Calculated properties

formula & symmetry & system & functional & volume per atom [Å^3/atom] & measured \\
\hline
orthorhombic CdPb$_{2}$SSe$_{2}$ & No. 36 & - & GGA-PBEsol & 26.8 & - \\
cubic HfAuIn & No. 216 & - & SCAN & 21.6 & - \\
rhombohedral BiAlO3 & R3c & - & r2SCAN+D3(BJ)-ATM & 11.0 & - \\
L12 TiRh$_{3}$ & - & +1.5% uniaxial strain along [001] & rSCAN & 14.0 & unstrained TiRh3 (Pm-3m): volume 13.96 Å³/atom (diffraction) \\
orthorhombic FrAg$_{4}$Br$_{5}$ & No. 71 & - & GGA-PBEsol & 27.9 & - \\
trigonal BaSrSeSO$_{8}$ & No. 156 & +0.5% biaxial strain in the (10-10) plane & r²SCAN & 17.9 & - \\
monoclinic Ba$_{2}$CN$_{2}$Br$_{2}$ & No. 12 & - & SG4 & 25.9 & - \\
NiPdAu2In8 & I4/mmm & - & HSE & 22.1 & - \\
ZnVN2 & R-3m & - & HSE & 9.1 & - \\
half-Heusler HfPtPb & - & - & r²SCAN & 22.1 & - \\
cubic Ta$_{3}$Rh & No. 225 & - & HSE & 16.6 & - \\
orthorhombic Rb$_{2}$AgBr$_{3}$Cl & No. 38 & - & GGA-PBEsol & 35.2 & - \\
Ge3PbC4 & Pm & - & LDA & 14.3 & - \\
NiO2 & P63mc & - & r2SCAN+D3(BJ) & 9.8 & - \\
trigonal LaTiPt$_{2}$Ge$_{2}$ & No. 164 & - & rev-vdW-DF2 & 19.1 & - \\
trigonal Ga$_{3}$Al$_{3}$P$_{2}$As$_{4}$ & No. 156 & - & PET-MAD-S 1.6 (machine-learned potential) & 22.0 & - \\
HfNbZn6 & P4/mmm & - & PET-OMat-S (machine-learned potential) & 15.9 & - \\
cubic LiCu$_{3}$ & No. 221 & - & vdW-DF2 & 13.3 & - \\
cubic Sr$_{4}$Br$_{7}$Cl & No. 215 & - & r²SCAN & 33.2 & - \\
hexagonal AuPt & No. 187 & - & HSE & 20.2 & - \\
monoclinic Rb$_{2}$CdZn$_{2}$O$_{4}$ & No. 12 & - & GGA-PBEsol & 15.8 & - \\
SrAg2SnSi & I4mm & - & SCAN+rVV10 & 22.2 & - \\
tetragonal VPd$_{2}$Au & No. 123 & - & rev-vdW-DF2 & 15.1 & - \\
orthorhombic Pb$_{3}$Ge$_{5}$ & No. 38 & - & GGA-PBEsol & 29.3 & - \\